First-principles data

[HSEsol] Ba2LaSbO6 (space group R-3): calculated widest gap near the Fermi level = 5.789 eV, calculated gap between filled and empty levels = 5.789 eV
[DFT-PBEsol] Be4TeO7 (space group F-43m, #216), neutral hydrogen interstitial, periodic cell with 48 atoms: calculated widest gap near the Fermi level = 1.558 eV, calculated gap between filled and empty levels = 0.000 eV
[hybrid DFT (HSE06)] InGa3Se4 (space group P3m1), under -1% of biaxial strain in the (0001) plane: calculated widest gap near the Fermi level = 1.621 eV, calculated gap between filled and empty levels = 1.621 eV
[DFT-PBEsol] MgZnSnGeO6 (space group R3, #146), indium substitutional on zinc, 1 in every 4 substituted: calculated widest gap near the Fermi level = 2.060 eV, calculated gap between filled and empty levels = 0.000 eV
[hybrid DFT (HSE06)] InGaAl2O6 (space group Cm, #8): calculated widest gap near the Fermi level = 4.193 eV, calculated gap between filled and empty levels = 4.193 eV
[vdW-DF-C09] GeSi2N4 (space group Pm, #6), carbon substitutional on nitrogen (site 5 of 8), 1 in every 16 substituted: calculated widest gap near the Fermi level = 2.598 eV, calculated gap between filled and empty levels = 0.304 eV
[PW91] MgZnO2 (space group P3m1), neutral Mg-on-Zn antisite (site 1 of 2), 32-atom cell: calculated widest gap near the Fermi level = 1.860 eV, calculated gap between filled and empty levels = 1.860 eV [measured: Mg0.5Zn0.5O (alloy): band gap 4.5 eV (film, metastable solid solution)]
[mBJ] SiGe (space group Cm, #8), phosphorus substitutional on germanium (next to 3 Ge and 1 Si), 1 in every 18 substituted: calculated widest gap near the Fermi level = 1.020 eV, calculated gap between filled and empty levels = 0.000 eV [measured: Si0.5Ge0.5 (alloy, amorphous): optical gap 1.45 eV (film, hydrogenated a-Si,Ge:H, about 50 at.% Ge, glow discharge, Tauc plot)]
[DFT-PBEsol] CuPt-ordered Ga2PAs (space group R3m, #160), silicon substitutional on gallium (next to 1 As and 3 P), 7.14% Si-doped: calculated widest gap near the Fermi level = 0.814 eV, calculated gap between filled and empty levels = 0.000 eV [measured: undoped GaP0.5As0.5 (alloy, F-43m): band gap 2.05 eV]
[HSE03] GaS (space group R-3m, #166), neutral missing sulfur atom, biaxially strained by +2.4% in the (0001) plane, cell of 52 atoms: calculated widest gap near the Fermi level = 1.239 eV, calculated gap between filled and empty levels = 1.239 eV [measured: GaS (3-layer polytype, R-3m): band gap 2.55 eV (film, room-temperature photoluminescence)]
[HSEsol] Ba4Ta2O9 (space group P63/m), Mo substituting for Ta, 1 in 4: calculated widest gap near the Fermi level = 2.842 eV, calculated gap between filled and empty levels = 1.678 eV, net spin moment of the cell = 1 μB, largest spin moment on one atom = 0.415 μB
[PBE+D3] SbSI (space group Pnma, #62): calculated widest gap near the Fermi level = 1.550 eV, calculated gap between filled and empty levels = 1.550 eV [measured: optical gap 1.95 eV (paraelectric, 300 K, optical absorption edge)]
[PBEsol+D3(BJ)] SiO2 (space group P1, #1), boron substitutional on silicon (site 4 of 4), 1 in every 8 substituted: calculated widest gap near the Fermi level = 5.603 eV, calculated gap between filled and empty levels = 0.347 eV [measured: undoped SiO2 (phase not stated): band gap 9.0 eV (indirect)]
[DFT (r2SCAN)] GaAlN2 (space group Cm, #8), neutral missing gallium atom (site 1 of 3), periodic cell with 24 atoms: calculated widest gap near the Fermi level = 1.422 eV, calculated gap between filled and empty levels = 0.119 eV
[DFT (r2SCAN)] SrCa4S5 (space group R-3m): calculated widest gap near the Fermi level = 2.798 eV, calculated gap between filled and empty levels = 2.798 eV
[HSE06@PBE] SnSi5C6 (space group P3m1, #156): calculated widest gap near the Fermi level = 1.566 eV, calculated gap between filled and empty levels = 1.566 eV